{"compound": "ZnTe", "space_group": "P6422", "system": "(11-20) biaxial strain, ε = -1.2%", "method": "r2SCAN", "remark": "without LO-TO splitting", "maximum zone-center phonon frequency (no LO-TO splitting) [cm-1]": 198, "observed": "unstrained ZnTe (zinc blende, F-43m): highest zone-centre phonon 177 cm⁻¹ (single crystal, 300 K, off-resonance Raman)"}
{"compound": "Ni3Sn", "space_group": "P63/mmc", "system": "+0.8% biaxial strain in the (10-10) plane", "method": "r2SCAN", "remark": "without LO-TO splitting", "maximum zone-center phonon frequency (no LO-TO splitting) [cm-1]": 262}
{"compound": "CsRb2InBr3Cl", "space_group": "Pm", "system": "-0.8% biaxial strain in the (001) plane", "method": "PBEsol", "remark": "without LO-TO splitting", "maximum zone-center phonon frequency (no LO-TO splitting) [cm-1]": 136}
{"compound": "Hf2Ta3Rh", "space_group": "R-3m", "method": "PBEsol", "remark": "without LO-TO splitting", "maximum zone-center phonon frequency (no LO-TO splitting) [cm-1]": 263}
{"compound": "Zn4Cd3O7", "space_group": "R3m", "method": "r2SCAN", "remark": "without LO-TO splitting", "maximum zone-center phonon frequency (no LO-TO splitting) [cm-1]": 585}
{"compound": "Cu2TlCsBr3Cl", "space_group": "P1", "system": "(001) biaxial strain, ε = -2.4%", "method": "r2SCAN", "remark": "without LO-TO splitting", "maximum zone-center phonon frequency (no LO-TO splitting) [cm-1]": 353}
{"compound": "Sn2YZn", "space_group": "I4/mmm", "method": "r2SCAN", "remark": "without LO-TO splitting", "maximum zone-center phonon frequency (no LO-TO splitting) [cm-1]": 178}
{"compound": "CaB2C2", "space_group": "Pnnm", "method": "LDA", "remark": "without LO-TO splitting", "maximum zone-center phonon frequency (no LO-TO splitting) [cm-1]": 1116}
{"compound": "HfSeH2", "space_group": "R3m", "system": "(0001) biaxial strain, ε = -1.5%", "method": "MACE-MPA-0 (machine-learned potential)", "remark": "without LO-TO splitting", "maximum zone-center phonon frequency (no LO-TO splitting) [cm-1]": 1269}
{"compound": "Ca3S2Te", "space_group": "P-3m1", "system": "(0001) biaxial strain, ε = -2.25%", "method": "r2SCAN", "remark": "without LO-TO splitting", "maximum zone-center phonon frequency (no LO-TO splitting) [cm-1]": 308}
{"compound": "Hg2Pb2Se3Te", "space_group": "R3m", "method": "r2SCAN", "remark": "without LO-TO splitting", "maximum zone-center phonon frequency (no LO-TO splitting) [cm-1]": 166}
{"compound": "TiTaSi", "space_group": "Fmmm", "method": "PBEsol", "remark": "without LO-TO splitting", "maximum zone-center phonon frequency (no LO-TO splitting) [cm-1]": 448}
{"compound": "NbCu3S3Se", "space_group": "R3m", "method": "PBEsol", "remark": "without LO-TO splitting", "maximum zone-center phonon frequency (no LO-TO splitting) [cm-1]": 427}
{"compound": "TiNi martensite", "system": "+3.6% shear deformation between [100] and [010]", "method": "r2SCAN", "remark": "without LO-TO splitting", "maximum zone-center phonon frequency (no LO-TO splitting) [cm-1]": 262}
{"compound": "K3Fr2I2Br3", "space_group": "C2/m", "method": "PET-MAD-S 1.6 (machine-learned potential)", "remark": "without LO-TO splitting", "maximum zone-center phonon frequency (no LO-TO splitting) [cm-1]": 141}
{"compound": "ScInBiO2", "space_group": "I4mm", "system": "-2.4% biaxial strain in the (001) plane", "method": "PBEsol", "remark": "without LO-TO splitting", "maximum zone-center phonon frequency (no LO-TO splitting) [cm-1]": 587}